| crystal | symmetry | case | method | theoretical band gap [eV] | measured |
|---|---|---|---|---|---|
| BeCu₂SiTe₄ | I-4 | - | DFT-HSE06 | 1.35 | - |
| BiSF | Pnma | - | DFT (LDA) | 1.65 | - |
| wurtzite BeS | - | under 1.5 GPa | HSEsol | 4.37 | BeS (F-43m) at ambient pressure: band gap 5.5 eV |
| MgCd₃SeTe₃ | C2 | fixed MgMn₃SeTe₃ cell | optPBE-vdW | 0.92 | - |
| V₂Sn₃S₇Se₃ | P3m1 | - | TASK | 0.00 | - |
| β-GaSe | P6₃/mmc | - | HSE06+D3 | 1.95 | band gap 2.0 eV |
| MgZn2WN4 | I-42m | - | B1WC | 3.52 | - |
| Ba₃Sr₃As₂PBr₃ | Cm | - | DFT-PBEsol | 1.20 | - |
| K₂MgGeSe₄ | I-42m | - | DFT-r2SCAN | 2.40 | - |
| HfSn₂Se₆ | C2/m | - | r²SCAN+D3(BJ) | 0.36 | - |
| α-GaN | - | - | DFT-HSE06 | 3.19 | band gap 3.4 eV (bulk) |
| Al₄P₃Sb | Amm2 | uniaxial strain ∥ [100]: -3.6% | DFT-r2SCAN | 0.15 | - |
| Ba₃Mg₂As₄ | C2/m | under 3 GPa | r²SCAN0 | 0.26 | - |
| ZnCrF₆ | R-3 | uniaxial strain ∥ [0001]: -2.4% | HISS | 4.50 | - |
| BeZn₃Se₂Te₂ | Pmm2 | under 4.5 GPa | LDA+U | 1.68 | - |
| CsScS₂ | P6₃/mmc | - | r²SCANh | 2.69 | - |
| ZrPtSe2Te2 | P3m1 | -0.75% uniaxial strain along [11-20] | r²SCAN+D3(BJ) | 0.00 | - |
| SrAgIn | Imm2 | - | rev-vdW-DF2 | 0.00 | - |
| Cr2InB | P63/mmc | on the lattice of Cr2AlB | DFT-HSE06 | 0.00 | - |
| Lu₂In₂GaN₅ | R-3m | - | DFT-HSE06 | 2.29 | - |
| ZrS3 | P21/m | +2.25% uniaxial strain along [100] | LC-ωPBE | 6.83 | unstrained ZrS3 (ZrSe3 type, P21/m): optical gap 2.2 eV (optical absorption) |
| Ba2As2O7 | Imma | - | DFT-HSE06 | 1.97 | - |
| SnPSe | Immm | - | DFT-HSE06 | 0.62 | - |
| CdZnS₂ | P-4m2 | uniaxial strain ∥ [001]: +1.6% | DFT-HSE06 | 2.33 | - |
| ZrIr₂SSe₅ | Cm | under 3 GPa | DFT-HSE06 | 0.00 | - |
| Rb₂NaRhI₂Br₄ | C2/m | - | DFT-HSE06 | 2.63 | - |
| Ag₂SnGeBr₆ | R3 | uniaxially strained by -4.5% along [0001], zero transverse strain | r²SCAN+SOC | 2.68 | - |
| CaLa₂Ga₃ | P4/mmm | uniaxial strain ∥ [001]: -2.4% | DFT-PBEsol | 0.00 | - |
| NiNb₂O₆ | C2/m | - | vdW-DF | 0.74 | NiNb2O6 (columbite-type orthorhombic, Pbcn): band gap 2.2 eV |
| HfPt₃S₈ | P-3m1 | +3% (0001) biaxial strain | HISS+SOC | 1.23 | - |
| Ti₄WRu₃ | I4/mmm | - | HSEsol | 0.00 | - |
| rhombohedral Al₄C₃ | - | uniaxial strain ∥ [11-20]: -1.2% | DFT-r2SCAN | 1.58 | unstrained Al4C3 (R-3m): band gap 3.0 eV (approximate value) |